Computed values

Calculations on Na2 O1 Sb2 Ti2 (I4/mmm, No. 139) with optB86b-vdW yield a site-resolved spin magnetic moment of Ti of 0.00 μB.
With vdW-DF2, we obtain for spinel LiTi2O4 a site-resolved spin magnetic moment of Ti of 0.00 μB.
With MS2, we obtain for TiMn2 Laves phase a site-resolved spin magnetic moment of Ti of 0.10 μB and a site-resolved spin magnetic moment of Mn of 1.47 μB.
Calculations on tistarite (Ti2O3) with HSE06 yield a site-resolved spin magnetic moment of Ti of 0.59 μB.
With HSE06, we obtain for perovskite YTiO3 (Pnma, No. 62) a site-resolved spin magnetic moment of Ti of 0.67 μB. Experimentally, YTiO3 (Pnma) has an ordered moment of 0.753 μB (for Ti, 2 K, neutron powder diffraction).
With r2SCAN0, we obtain for orthorhombic TiPd martensite a site-resolved spin magnetic moment of Ti of 1.01 μB.